Calculated properties

crystal, space group, system, theory, V/N [A^3/atom], experiment
tetragonal cadmium germanium diphosphide, P-4m2, -, DFT (r2SCAN), 23, CdGeP2 (I-42d): volume 22.15 Å³/atom (diffraction)
AlBP2, P-4m2, +1% biaxial strain in the (001) plane, DFT (r2SCAN), 16, -
monoclinic B3AlP3Sb, Cm, -, SevenNet-l3i5 (machine-learned potential), 15, -
hexagonal Cs6AgAuO2, P-6m2, -, DFT (r2SCAN), 39, -